First-principles data

[r2SCAN+rVV10] Ti3As2S6 (space group R-3m, no. 166): cell volume per atom = 20 Å³/atom
[LDA] Sr3ScRhO6 (space group R-3c): cell volume per atom = 13 Å³/atom
[GGA-PBE] AcPdPbBi (space group P4/nmm, no. 129): cell volume per atom = 30 Å³/atom
[GGA-PBE] NiHg (space group Pm-3m, no. 221): cell volume per atom = 16 Å³/atom [expt.: NiHg (P4/mmm): volume = 13.98 Å³/atom (diffraction)]
[r²SCAN] Cu7Ga (space group Fm-3m): cell volume per atom = 12 Å³/atom
[r²SCAN] YTaC2 (space group P4/nmm, no. 129): cell volume per atom = 15 Å³/atom
[r²SCAN] Ca3Y2O6 (space group C2, no. 5): cell volume per atom = 15 Å³/atom
[r²SCAN] Ba3ErRhO6 (space group R-3c, no. 167): cell volume per atom = 16 Å³/atom
[r²SCAN] EuPtSi (space group P213, no. 198): cell volume per atom = 22 Å³/atom
[r2SCAN+rVV10] Ag2S (space group P212121): cell volume per atom = 18 Å³/atom [expt.: Ag2S (P21/c): volume = 18.95 Å³/atom (diffraction)]
[r2SCAN+rVV10] Ta3BS (space group Cmcm, no. 63): cell volume per atom = 15 Å³/atom
[r2SCAN+rVV10] La4InTe3 (space group Pm-3m): cell volume per atom = 34 Å³/atom
[r²SCAN] 3R-copper(I) gallium oxide: cell volume per atom = 11 Å³/atom [expt.: volume = 11.32 Å³/atom (diffraction)]
[r2SCAN+rVV10] HfO(TeO3) (space group P21/c): cell volume per atom = 13 Å³/atom
[r²SCAN] ScMg2 (space group P-3m1): cell volume per atom = 24 Å³/atom
[r²SCAN] Ru2GeSi (space group Fm-3m): cell volume per atom = 13 Å³/atom
[r²SCAN] Ra2SrTeO6 (space group Fm-3m, no. 225): cell volume per atom = 16 Å³/atom
[r²SCAN] CaPdAl2 (space group Cmcm, no. 63): cell volume per atom = 20 Å³/atom
[r²SCAN] LaNiAlGe2 (space group I4mm, no. 107): cell volume per atom = 19 Å³/atom
[r²SCAN] Na2BiF5 (space group Amm2, no. 38): cell volume per atom = 14 Å³/atom
[GGA-PBEsol] LiMgHfPd (space group P4/nmm, no. 129): cell volume per atom = 19 Å³/atom
[r²SCAN] NpTe2 (space group Immm, no. 71): cell volume per atom = 32 Å³/atom
[r²SCAN] Be71Al (space group P-62m, no. 189): cell volume per atom = 8 Å³/atom
[r²SCAN] lithium magnesium borate (space group C2/c, no. 15): cell volume per atom = 9 Å³/atom